DFT results

Q: What does PBEsol+D3 give for In₂AlN₃ (#156) (+2% biaxial strain in the (0001) plane)?
A: The calculated smallest direct gap is 0.449 eV.

Measurements on YTaO4 (M' monoclinic, P2/c) find a formation enthalpy of -2067 kJ/mol (powder, 298 K, oxide melt solution calorimetry with literature oxide enthalpies).
Q: What does r2SCAN give for YTaO₄ (#115)?
A: The energy of formation is -3.36 eV per atom.

Task: estimate the MS2 result for Sr2TiPbO6 (Amm2).
Answer: volume 13.9 Å³ per atom

Q: What does r2SCAN give for ordered Cd₀.₇₅Zn₀.₂₅Se (#6) (remark: without LO-TO splitting)?
A: The top optical phonon is 205 cm⁻¹.

In the lab, SiC (24-layer polytype, R3m) at ambient pressure shows a volume of 10.37 Å³/atom (diffraction).
Task: estimate the PET-MAD-S 1.6 (machine-learned potential) result for SiC (#156) (at 4.5 GPa).
Answer: volume 10.1 Å³ per atom

Task: estimate the MACE-MPA-0 (machine-learned potential) result for anatase-type ZrO₂.
Answer: energy relative to the C2/m structure -29.81 meV/atom

Q: What does PW91 give for HgAlZr₂O₆ (#25) (at 5 GPa)?
A: The density of states within about 0.2 eV of the Fermi level is 0.216 states/eV per atom.

Task: estimate the PBEsol result for PtNi₅ (#65) (no spin).
Answer: volume 11.3 Å³ per atom

Task: estimate the PBE+D3(BJ) result for HfZr3Se8 (P-3m1) (+1.5% biaxial strain in the (0001) plane).
Answer: strain normal to the (0001) plane -0.608 %

Q: What does PBEsol give for Ce₂BiO₂ (#139) (+1.5% biaxial strain in the (100) plane) (remark: doubtful)?
A: The density of states within about 0.2 eV of the Fermi level is 2.093 states/eV per atom.

Task: estimate the PBE result for CoIrSi4 (P4/mmm).
Answer: density 7.103 g/cm³, mean distance to the nearest neighbour 2.352 Å, lattice constant a 3.846 Å, lattice constant c 5.745 Å and mean distance from the Ir site to its 8 nearest neighbours 2.477 Å

Q: What does r2SCAN give for CdHgZn2S4 (P3m1) (-2% biaxial strain in the (0001) plane)?
A: The volume is 22.0 Å³ per atom.

Task: estimate the MS2 result for Cs₂TlMnCl₆ (#225).
Answer: net moment 0.40 μB per atom

Q: What does r2SCAN give for MgLa6Ga (P4/mmm)?
A: The volume is 31.9 Å³ per atom.

Task: estimate the GFN1-xTB (tight binding) result for NbPtSe₄ (#10).
Answer: density of states within about 0.2 eV of the Fermi level 1.087 states/eV per atom

Task: estimate the PBEsol+U result for monoclinic NiWO₄ (+1.5% uniaxial strain along [001], other dimensions held).
Answer: mean electron mass 1.17 electron masses

Q: What does r2SCAN give for KLaNbRuO6 (F-43m) (-3% uniaxial strain along [111]) (remark: doubtful)?
A: The density of states within about 0.2 eV of the Fermi level is 0.262 states/eV per atom, the spin polarisation near the Fermi level is -99.51 % and the largest spin moment on one atom is 0.806 μB.

Q: What does PBE give for rhombohedral LiNiO₂ (+1.2% biaxial strain in the (0001) plane)?
A: The volume is 8.8 Å³ per atom.

Task: estimate the HSE06@PBE result for YAlO3 (R-3c).
Answer: calculated smallest direct gap 7.078 eV

Q: What does PET-OMAD-S (machine-learned potential) give for In₄GaAs₃N₈ (#156)?
A: The lowest optical phonon at the zone centre (negative if imaginary) is 33.68 cm⁻¹.

Task: estimate the PBEsol result for RbAgI₂ (#164) (at 1 GPa).
Answer: volume 34.1 Å³ per atom

Q: What does SevenNet-0 (machine-learned potential) give for Y₂O₃ (#167)?
A: The lowest optical phonon at the zone centre (negative if imaginary) is 135.5 cm⁻¹.

Task: estimate the r²SCAN+D3(BJ) result for SrZn₂Ge₂ (#139).
Answer: density of states within about 0.2 eV of the Fermi level 0.178 states/eV per atom

When Na5NiSO2 (P4/mmm) is measured, the volume is 18.99 Å³/atom (diffraction).
Task: estimate the MACE-MPA-0 (machine-learned potential) result for Na₅NiSO₂ (#123).
Answer: volume 19.8 Å³ per atom